With r2SCAN+rVV10+SOC, we obtain for CaF2-type cobalt disilicide a density of states N(E) averaged over approximately EF ± 0.4 eV of 0.331 states/eV per atom.
With r²SCAN, we obtain for a neutral interstitial H atom (Hᵢ) in LaCoSi (space group P4/nmm) (24-atom cell) a density of states N(E) averaged over approximately EF ± 0.4 eV of 0.541 states/eV per atom, a degree of spin polarisation around EF of 23.86 % and a maximum spin magnetic moment on a single atom of 0.585 μB.
With revTPSS, we obtain for a (110) slab of YScInN₃ (space group I4mm) (9.5 Å film) (remark: doubtful: it includes the strain energy of another functional's geometry) a surface formation energy of 1.00 J/m².
Calculations on a Zr substitutional on Ti (Zr(Ti)) in beta-titanous chloride (25% Zr) with rev-vdW-DF2 yield a density of states N(E) averaged over approximately EF ± 0.4 eV of 0.461 states/eV per atom.
With GGA-PBEsol, we obtain for a P substitutional on Ge (P(Ge)) (site 2 of 3) in Ge₃Si₇ (space group R3m) (1 in 9) a theoretical largest eigenvalue gap in the neighborhood of the Fermi level of 0.345 eV and a theoretical energy of the lowest unoccupied state relative to the highest occupied state of 0.000 eV. In experiments on Si0.70Ge0.30 (alloy, amorphous), the optical gap is 1.5 eV (film, hydrogenated (a-Si1-xGex:H)).
Calculations on Cl substituting for C in Nb5C2N3 (space group P-6m2) (1 in 8) with GGA-PBEsol yield a substitutional energy of -0.15 eV.
Calculations on a neutral native Si interstitial (Siᵢ) in Zn₄HfSiO₈ (space group I-4) (28-atom cell) with GGA-PBEsol yield a largest host-atom relaxation distance of 1.277 Å.
With GGA-PBE, we obtain for the (100) surface of LiSc2Ga2 (space group P4/mbm) (10.3 Å film) a work function Φ of 3.46 eV.
With GGA-PBEsol, we obtain for an atomically thin sheet of InGaSSe a lattice constant a of 3.776 Å and a thickness excluding van der Waals radii of 5.019 Å.
With GGA-PBEsol, we obtain for InSc2N3 (space group Immm) a theoretical direct gap Eg,dir of 1.575 eV.
Calculations on Mg₂Cd₂ZnHgO₆ (space group Cm) with r²SCAN yield an electron effective mass of 0.18 m_e.
Calculations on Ca₃SiO (space group Imma) with SevenNet-0+D3(BJ) (machine-learned potential) yield a mean atomic volume of 20.3 A^3/atom. Experiment gives Ca3SiO (Pnma) a volume of 20.98 Å³/atom (diffraction).
With WC, we obtain for In₃GaSb₃P (space group Pm) (remark: doubtful: it includes the strain energy of another functional's geometry) a ΔE_mix vs. Amm2 In₃GaSb₄ and Amm2 In₃GaP₄ of 39.16 meV/atom.
With GGA-PBEsol, we obtain for O substituting for N (site 4 of 4) in InGa3N4 (space group P3m1) (25% O) a theoretical energy of the lowest unoccupied state relative to the highest occupied state of 0.000 eV.
With GGA-PBEsol, we obtain for HfTa2C3 (space group Cmcm) a theoretical band gap Eg of 0.00 eV.
Calculations on an atomically thin sheet of α-germanium(II) sulfide (1 layer) with rev-vdW-DF2 yield an electron affinity (EA) of 3.57 eV. Experiment gives GeS (Pnma) an electron affinity of 4.11 eV (photoemission ionisation energy minus band gap).
Calculations on the neutral N vacancy (V(N)) in Zr₂CN (space group P4/mmm) (32-atom cell, from the pure elements) with r²SCAN yield a ΔEf of 3.87 eV.
Calculations on wurtzite carborundum with HSE06@PBE yield a theoretical direct gap Eg,dir of 5.040 eV. In the lab, SiC (cubic, F-43m) shows a smallest direct gap of 6.0 eV (300 K).
With PBE+D3(BJ), we obtain for a sheet of 3R-WS2 (space group R3m) (3 layers) a cleavage energy of 0.58 J/m².
Calculations on GeSi₆ (space group Cm) with PBE0@PBE yield a theoretical largest eigenvalue gap in the neighborhood of the Fermi level of 1.697 eV and a theoretical energy of the lowest unoccupied state relative to the highest occupied state of 1.697 eV.
Calculations on Sn₄S₆TeSe (space group R3m) with SCAN (remark: doubtful: it includes the strain energy of another functional's geometry) yield a heat of formation of -0.37 eV/atom.
With GGA-PBE, we obtain for a (100) slab of TiMoSi₂ (space group Pmn2₁) (5.9 Å film) a density of states N(E) averaged over approximately EF ± 0.2 eV of 0.776 states/eV per atom.
With GGA-PBE, we obtain for the (110) surface of ScAlN2 (space group P4/mmm) (8.7 Å film) a surface formation energy of 0.98 J/m².
With r²SCAN, we obtain for PtAu (space group P-6m2) a heat of formation of 0.04 eV/atom.